DFT results

WMoSe$_{4}$ [P$\bar{6}$m2, no. 187], -3.6% biaxial strain in the (0001) plane | HSE06@PBE (remark: doubtful: the step to a band edge, which was taken from another method's bands, may not hold here) | calculated band gap: 1.3 eV; vs lab value: Mo0.5W0.5Se2 (monolayer, P63/mmc): optical gap = 1.65 eV (monolayer, 12 K, photoluminescence)
GeSn$_{3}$O$_{8}$ [P2/m, no. 10] | GW (G0W0 from PBE) | calculated band gap: 2.5 eV
TiSSe [C2/m] | r²SCAN | calculated band gap: 0.0 eV
marcasite-type RuP2 [Pnnm], at 4 GPa | PBE | calculated band gap: 0.5 eV; vs lab value: RuP2 (Pnnm) at ambient pressure: optical gap = 0.8 eV (single crystal, 298 K, contains 0.85 wt% Sn from flux, optical absorption edge)
3C-carborundum | B3LYP | calculated band gap: 3.1 eV; vs lab value: band gap = 2.3 eV
Nb3CrN4 [Imm2] | optB88-vdW | calculated band gap: 0.0 eV
ZrCu [P4/nmm] | PBEsol | calculated band gap: 0.0 eV
Ga2Al3Sb2As3 [Cm] | PBE | calculated band gap: 0.9 eV
CsAgFCl [P4/mmm] | HSE06@PBE | calculated band gap: 2.8 eV
Sr$_{2}$TiSnO$_{6}$ [Fm$\bar{3}$m, no. 225] | HSE06 | calculated band gap: 4.8 eV
CdHgSe$_{2}$ [P3m1, no. 156] | HSE06 | calculated band gap: 0.6 eV
Cd$_{5}$ZnSe$_{6}$ [R3, no. 146] | HSE06@PBE | calculated band gap: 1.5 eV
SiGe [P$\bar{3}$m1, no. 164] | HSE06 (remark: doubtful: the step to a band edge, which was taken from another method's bands, may not hold here) | calculated band gap: 0.8 eV; vs lab value: Si0.5Ge0.5 (alloy, amorphous): optical gap = 1.45 eV (film, hydrogenated a-Si,Ge:H, about 50 at.% Ge, glow discharge, Tauc plot)
ZrTiSn$_{2}$Se$_{8}$, nanosheet | LAK | calculated band gap: 0.8 eV
Ge$_{3}$Si$_{3}$N$_{8}$ [Pm, no. 6], -1% uniaxial strain along [001] | PBE | calculated band gap: 3.4 eV
La3NbO7 [Cmcm] | r²SCAN | calculated band gap: 3.3 eV; vs lab value: La3NbO7 (phase not stated): band gap = 3.9 eV (powder)
CdSnNSb [P3m1, no. 156] | HSEsol | calculated band gap: 0.0 eV
LiFeAs$_{2}$O$_{7}$ [C2, no. 5] | PBE | calculated band gap: 0.7 eV
YLuO$_{3}$ [P3m1, no. 156], -1% biaxial strain in the (11-20) plane | AM05 | calculated band gap: 4.1 eV
Mg3PCl3 [Pm-3m] | GW (G0W0 from PBE) | calculated band gap: 3.8 eV
rock-salt erbium monoantimonide [Fm$\bar{3}$m, no. 225] | RPBE | calculated band gap: 0.0 eV
Ba2TiNbO6 [P4/mmm], on the lattice of Pb2TiNbO6 | PBE | calculated band gap: 0.0 eV
InGa$_{2}$AlO$_{6}$ [R3, no. 146], R3 order with 46% unlike pairs | PBE | calculated band gap: 2.2 eV
CaCd$_{2}$As$_{2}$ [P$\bar{3}$m1, no. 164], on the lattice of CaCd2P2 | PBE | calculated band gap: 0.4 eV